Calculated properties

| crystal | symmetry | system | theory | remark | result | observed |
|---|---|---|---|---|---|---|
| orthorhombic intermetallic CaPdSn | #62 | - | r2SCAN+rVV10 | - | bulk modulus B_0 77 GPa | - |
| rhombohedral lutetium zinc gallium oxide LuZnGaO4 | #160 | (10-14) surface | DFT-r2SCAN | may be polar | surface energy 1.39 J m-2 | - |
| tetragonal strontium praseodymium vanadium oxide SrPrVO4 | #107 | (1 0 0) surface | DFT-r2SCAN | - | surface energy 1.24 J m-2 | - |
| Bi2TeO6 | P21/c | (21-1) surface | DFT-r2SCAN | perhaps lowered by a distortion | surface energy 0.85 J m-2 | - |
| cubic HfZr3BN3 | #221 | - | Eliashberg theory (on r2SCAN's linear response, with PBEsol's spin-orbit correction) | - | coherence length ξ of the defect-free superconductor from r2SCAN, with any correction for spin-orbit interaction 124 nm; λ⟨ω²⟩ (r2SCAN, with any SOC correction) 1075 meV²; logarithmic average phonon frequency ω_log in r2SCAN, including any spin-orbit correction 29.0 meV | - |
| hexagonal ordered YTe0.25Se0.75 | #194 | - | DFT-r2SCAN | - | bulk modulus B_0 78 GPa | - |
| monoclinic magnesium platinum selenide MgPt2Se6 | #12 | spin-restricted | DFT-r2SCAN | - | density 7.54 g/cm^3; cohesive energy 3.65 eV atom⁻¹; Fermi-level density of states 0.03 per eV per atom | - |
| monoclinic indium orthotantalate | - | - | r2SCAN+rVV10 | - | density 8.29 g/cm^3; decomposition energy ΔE_d (compound minus competing phases) -62 meV per atom; cohesive energy 6.38 eV atom⁻¹ | - |
| hexagonal lanthanum copper silicide LaCuSi | #194 | - | DFT-r2SCAN | - | ΔE_f -0.67 eV atom⁻¹ | - |
| AcN | P63mc | start: r²SCAN | GW (G0W0 from r2SCAN) | - | calculated energy band gap 0.96 eV | - |
| Cu2SiSeS2 | Imm2 | - | DFT-r2SCAN | - | r2SCAN-BTE phonon thermal conductivity at 300 K, maximised over all directions 6.17 W m⁻¹ K⁻¹ | - |
| tetragonal calcium terbium sulfide CaTb2S4 | #122 | - | DFT-r2SCAN | 4f moments left out | net magnetic moment μ 0.00 μB per atom | - |
| rhombohedral NiGe(BO3)2 | #148 | (01-12) surface | r2SCAN+U | - | surface energy 1.17 J m-2 | - |
| orthorhombic magnesium ditantalate | #60 | - | G0W0 with spin-orbit coupling | - | calculated energy band gap 6.45 eV | MgTa2O6 (P42/mnm): band gap 4.28 eV (absorption edge in optical transmission) |
| Y2RuO6 | P21/c | - | DFT-r2SCAN | - | rigidity modulus 46 GPa; Young's modulus of elasticity 116 GPa | - |
| TlSb3S5 | P21/c | - | r2SCAN+rVV10 | - | net magnetic moment μ 0.00 μB per atom | - |
| TmGaO3 | P63cm | temperature: 300, grain: 20, mass of: Tm, mass: 88.9 | Boltzmann equation in r2SCAN, with Tm's mass set to 88.9 | - | mean phonon thermal conductivity κ_ph for 20 nm grains at 300 K from the Boltzmann transport equation with r2SCAN force constants and an altered mass for one atomic species 4.07 W m⁻¹ K⁻¹ | - |
| monoclinic sodium gold selenide NaAuSe2 | #14 | - | HSE06 with spin-orbit coupling | - | E_inv (HSE06, negative for inverted bands) 2.14 eV; HSE06+SOC band gap 1.56 eV; topological gap (HSE06) 0.00 eV | - |
| β-silver vanadium trioxide | #8 | - | r2SCAN+rVV10 | - | ΔE_f -1.90 eV atom⁻¹ | - |
| cubic iron manganese silicide Fe2MnSi | #225 | - | DFT-r2SCAN | - | V/N 10.8 Å3/atom | volume 10.92 Å³/atom (diffraction) |
| C49 hafnium disilicide | #63 | (0 1 0) surface | DFT-PBEsol | - | electron work function 4.28 eV | HfSi2 (Cmcm): work function 4.51 eV (298 K) |
| tetragonal Ti2SbO2 | #139 | - | DFT-r2SCAN | - | V/N 13.9 Å3/atom | - |
| MgZnS2 | Pna21 | temperature: 300 | DFT-HSE06 | - | c-axis lattice thermal conductivity at 300 K from the Boltzmann transport equation with HSE06 13.33 W m⁻¹ K⁻¹ | - |
| Mg4VO5 | I4/m | - | r2SCAN+U | - | V/N 9.5 Å3/atom | - |
| Ca2ZnAsN | P21/m | - | the Bethe-Salpeter equation for an X-ray absorption spectrum (on r2SCAN's bands) | - | BSE-calculated cross-section σ at the first peak of the nitrogen K-edge NEXAFS spectrum 1.93 Mb | - |
| Ba2MnO3 | C2/c | - | HSE06, on the structure from r2SCAN+U, of the electrons alone, at long wavelengths | - | birefringence 0.019; refraction index 2.003 | - |
| orthorhombic intermetallic Sr2CaSn5 | #63 | - | DFT-r2SCAN | - | r2SCAN superconducting coherence length in the clean limit 829 nm; intrinsic London penetration depth calculated with r²SCAN 85 nm; λ_ep⟨(ħω)²⟩ 58.2 meV²; Allen-Dynes logarithmic average frequency ω_ln calculated with the r2SCAN functional 9.3 meV | - |
| ZrGeO4 | I41/a | - | DFT-r2SCAN | - | phononic thermal conductivity κ_ph parallel to the crystallographic a axis at 300 K from the BTE at the r2SCAN level 15.13 W m⁻¹ K⁻¹; lattice thermal conductivity along the b axis at 300 K (BTE, r2SCAN) 15.13 W m⁻¹ K⁻¹; κ_L along c at 300 K (r2SCAN-BTE) 9.51 W m⁻¹ K⁻¹; phonon mean free path at 50% cumulative lattice thermal conductivity at 300 K (BTE, r2SCAN) 33.5 nm; isotopically pure average lattice thermal conductivity at 300 K (r2SCAN, BTE) 13.56 W m⁻¹ K⁻¹; four-phonon contribution to the total scattering rate of heat-carrying phonons at 300 K (BTE, r2SCAN) 2.1 % | - |
| AlB2-type MgB2 | P6/mmm | - | r2SCAN+rVV10, from the Fermi surface | - | direction-averaged plasma frequency 7.15 eV | plasma energy 6.3 eV (roughly, along c, from the spectral weight below 1.7 eV, at room temperature, by ellipsometry and reflectivity, on a single crystal) |
| LaCrPO6 | Cc | - | r2SCAN+U | the magnetic order is undecided | largest atomic magnetic moment 1.69 μB; magnetisation μ_0M 0.22 T; magnetic energy difference ΔE = E_other − E_FM (lowest-energy other order) 0.0 meV per magnetic atom | - |
| tetragonal intermetallic CaPtAl6 | #123 | (1 0 1) surface | DFT-r2SCAN | - | electron work function 3.70 eV | - |
| trigonal ScCrTeO6 | #150 | - | DFT-r2SCAN | - | lowest Γ-point optical vibrational wavenumber 129 cm^-1 | - |